chalcopyrite silver thioaluminate [I-42d, No. 122]
functional: HSE03
calculated energy band gap: 2.9 eV
measured: band gap = 3.19 eV (the energy of the direct band-edge exciton, at 300 K, by thermoreflectance spectroscopy, on a single crystal)

ordered AlIn0.5Ga0.5O3 [R3, No. 146]
functional: GW (G0W0@PBE)
calculated energy band gap: 5.3 eV

RuCo4 [C2/m, No. 12]
functional: DFT (r2SCAN)
calculated energy band gap: 0.0 eV

ferroelectric lithium metaniobate [R3c, No. 161], (11-20) facet, 5.2 Å thick
functional: WC
calculated energy band gap: 3.5 eV
measured: bulk LiNbO3 (R3c): optical gap = 3.8 eV (single crystal, onset of fundamental absorption, approximate)

3C-carborundum, (110) facet, hydrogen-terminated film, 10.8 Å thick
functional: HSE06@PBE
calculated energy band gap: 2.8 eV
measured: bulk SiC (β (cubic, diamond-type), F-43m): band gap = 2.2 eV

La2TeI2 [R-3m, No. 166]
functional: vdW-DF-cx
calculated energy band gap: 0.0 eV

ordered Zr0.5Ti0.5O2 [Pmma, No. 51], (100) facet, 7.8 Å thick
functional: r2SCAN0
calculated energy band gap: 5.1 eV
measured: bulk Zr0.5Ti0.5O2 (alloy, Pbcn): band gap = 3.65 eV (diffuse reflectance at room temperature)

cadmium orthosilicate [Pbam, No. 55], (010) facet, 4.9 Å thick
functional: PBEsol+D3
calculated energy band gap: 0.4 eV

titanium(III) nitride, film, in (110) orientation,, ~9 Å thick, outermost Ti replaced by Cr
functional: DFT-PBE
calculated energy band gap: 0.0 eV

Cs2LiSbBr6 [Amm2, No. 38]
functional: HSE06@PBE
calculated energy band gap: 1.0 eV

tin(II) oxide [Pmn21, No. 31], freestanding sheet, 4L
functional: hybrid DFT (HSE06)
calculated energy band gap: 2.3 eV
measured: SnO (P4/nmm): optical gap = 4.2 eV (nanostructure, 1 layer, electron energy-loss onset)

selenium disulphide [C2, No. 5]
functional: HSE06@PBE
calculated energy band gap: 2.1 eV

GaAl2AsSb2 [P3m1, No. 156], (11-20) facet, 6.4 Å thick
functional: revPBE
calculated energy band gap: 0.2 eV

WAlAs [I4mm, No. 107]
functional: rSCAN
calculated energy band gap: 0.0 eV

BeHg2Zn [P21, No. 4], (001) facet, 12.6 Å thick
functional: PBE+D3(BJ)
calculated energy band gap: 0.0 eV

ordered Sn0.5Ge0.5O2, film, in (001) orientation,, approximately 8 Å in thickness, {101}-oriented in the parent tetragonal frame, sulfur in place of the outermost oxygen
functional: hybrid DFT (HSE06)
calculated energy band gap: 1.4 eV

Bi2Te2S [R-3m, No. 166]
functional: r2SCAN+D4
calculated energy band gap: 0.3 eV
measured: band gap = 0.22 eV (polycrystal, from the Seebeck coefficient against temperature)

hcp copper, (0001) facet, 16.5 Å thick
functional: MS2
calculated energy band gap: 0.0 eV
measured: bulk Cu (Fm-3m): band gap = 0 eV (a metal, no gap)

MnFeNi [I4mm, No. 107], (110) facet, 5.2 Å thick
functional: r2SCAN+rVV10
calculated energy band gap: 0.0 eV

Bi2SSe2 [R-3m, No. 166], freestanding sheet, 2L
functional: DFT (LDA)
calculated energy band gap: 0.4 eV

quartz-type germanium(IV) oxide
functional: HSEsol
calculated energy band gap: 5.3 eV
measured: band gap = 6.6 eV (hexagonal, quartz type)

tellurium(VI) oxide [Pnma, No. 62]
functional: HSE06@PBE
calculated energy band gap: 2.4 eV
measured: TeO3 (R-3c): band gap = 3.1 eV (reanalysis of a published diffuse reflectance spectrum)

Sn2HfGe3Si2O16 [Pmm2, No. 25]
functional: DFT-PBEsol
calculated energy band gap: 1.8 eV

B4 magnesium monoxide
functional: HSE06@PBE
calculated energy band gap: 5.1 eV
measured: MgO (Fm-3m): band gap = 7.77 eV